Calculated properties

Within HSE06, La2S3 in Pnma is found to have a calculated smallest direct gap of 1.53 eV. In experiments on La2S3 (γ, Th3P4-defect structure, I-43d), the optical gap is 2.9 eV. Cu2 Se3 Si1 in Cc, No. 9 was studied in HSE06, where its calculated smallest direct gap equals 1.01 eV and its calculated electronic band gap Eg with SOC included equals 0.98 eV. Within HSE06, O14 Sn1 Ta2 Zr4 in C2/c, No. 15 is found to have a calculated smallest direct gap of 3.32 eV. Ca2ZnO3 in Immm was studied in HSE06, where its calculated smallest direct gap equals 2.68 eV. Within HSE06, Al2 N4 Sr3 in Pnna, No. 52 is found to have a calculated smallest direct gap of 3.09 eV and a calculated electronic band gap Eg with SOC included of 3.02 eV. N2 O11 Ti7 in C2/m, No. 12 was studied in HSE06, where its calculated smallest direct gap equals 2.58 eV, its density equals 3.94 g/cm3 and its energy relative to the most stable decomposition products equals 36 meV atom⁻¹. Within HSE06, V2O5 in Pnma is found to have a calculated smallest direct gap of 3.39 eV, a density of 2.83 g/cm3 and an energy relative to the most stable decomposition products of 9 meV atom⁻¹. In the lab, V2O5 (Pmmn) shows a smallest direct gap of 2.3 eV (powder, diffuse reflectance). In the lab, V2O5 (orthorhombic, Pmmn) shows a density of 3.35 g/cm³. Within r²SCAN, As1 Bi7 O12 in Pm, No. 6 is found to have a calculated smallest direct gap of 2.01 eV. B1 Ca1 Cl1 N2 Sr1 in Pnma, No. 62 was studied in HSE06, where its calculated smallest direct gap equals 4.41 eV. Ca1 O6 Sr2 W1 in P2₁/c, No. 14 was studied in HSE06, where its calculated smallest direct gap equals 4.75 eV, its density equals 5.94 g/cm3 and its energy relative to the most stable decomposition products equals -36 meV atom⁻¹. As measured, it has a band gap of 3.6 eV (powder, diffuse reflectance). Within HSE06, Ag1 Ga2 Li1 O4 in P3̄m1, No. 164 is found to have a calculated smallest direct gap of 4.20 eV and a calculated electronic band gap Eg with SOC included of 2.97 eV. Within HSE06, As1 O5 P1 in C2/c, No. 15 is found to have a calculated smallest direct gap of 4.87 eV and a calculated electronic band gap Eg with SOC included of 4.87 eV. Within HSE06, Al2 As3 La1 in Cmc2₁, No. 36 is found to have a calculated smallest direct gap of 1.05 eV and a calculated electronic band gap Eg with SOC included of 1.03 eV. Ag2 Ca1 O4 in I4₁/a, No. 88 was studied in HSE06, where its calculated smallest direct gap equals 2.60 eV. Within HSE06, Li4NiSn4O12 in Pc is found to have a calculated smallest direct gap of 2.92 eV. Within r2SCAN+U+rVV10, Fe(NO3)2 in Pbca is found to have a calculated smallest direct gap of 2.37 eV.